With r2SCAN, we obtain for the Au-Sc-Zn compound AuScZn2 (space group Fm-3m) an average volume per atom of 16 Å³ per atom. Calculations on the manganese tantalum carbide MnTaC2 (space group Amm2) (cell parameters taken from MnVC2) with r2SCAN yield a N(E) within ~0.2 eV of E_F of 0.311 states/eV per atom, an average electron speed at the Fermi level of 5.058 10⁵ m/s, a spin polarization near the Fermi level of -16.78 % and a maximum spin magnetic moment on a single atom of 0.930 Bohr magnetons. Calculations on 3C-silicon carbide (space group F-43m) with PBE yield a hole effective mass (harmonic mean over directions) of 0.500 m_0. When it is measured, the hole mass is 0.45 m_e (3C). With LDA, we obtain for potassium hexachloromolybdate(IV) (K2MoCl6) (space group Fm-3m) an average volume per atom of 23 Å³ per atom. Experimentally, it has a volume of 26.55 Å³/atom (diffraction). With WC, we obtain for GaAlAsSb (space group Pm) a formation enthalpy of -0.2 eV per atom. With PBE, we obtain for Li4ZrS3O (space group Cmc21) (-1.6% uniaxial strain along [100]) (remark: doubtful) an electron effective mass of 1.84 m_0. With r2SCAN, we obtain for the copper tin zinc oxide CuSn2ZnO4 (space group P4mm) (under 8 GPa) a computed band-gap energy of 0.0 eV. Calculations on CdZn3S3Se (space group R3m) (biaxially strained by +3% in the (0001) plane) with Stillinger-Weber (force field) yield an elastic strain energy of 16.16 meV atom⁻¹ and a mean in-plane normal stress in the tension-positive convention of 3.817 GPa. With LDA, we obtain for KTO (KTaO3) (space group R-3) a computed band-gap energy of 4.4 eV. Experiment gives KTaO3 (perovskite, Pm-3m) a band gap of 3.5 eV. Calculations on Sc3Al2BN6 (space group Cm) with PET-OMAD-S (machine-learned potential) (remark: without LO-TO splitting) yield a highest phonon wavenumber at q = 0 (without LO–TO splitting) of 1005 1/cm. With mBJ, we obtain for the barium silver arsenide BaAgAs (space group P63/mmc) ((10-10) plane strained biaxially by +3%, remaining dimensions unchanged) a computed band-gap energy of 0.4 eV. With PBE, we obtain for Mg2CdCu3O6 (space group P3m1) an average volume per atom of 10 Å³ per atom. Calculations on the lithium yttrium tantalum oxide Li4YTaO6 (space group C2) with SevenNet-0 (machine-learned potential) yield a formation enthalpy of -2.7 eV per atom. With PBE, we obtain for the indium gallium aluminum nitride In2GaAl3N6 (space group Cm) (biaxially strained by +1.5% in the (001) plane) a maximum first-shell bond length around indium of 2.200 Å and a strain component in the direction normal to (001) of -1.135 %. With RPBE, we obtain for NiCu (space group Fdd2) a magnetization M of 0.2 μ_B/atom. With PBEsol, we obtain for Na2CaOF2 (space group P4/mmm) a computed band-gap energy of 2.2 eV.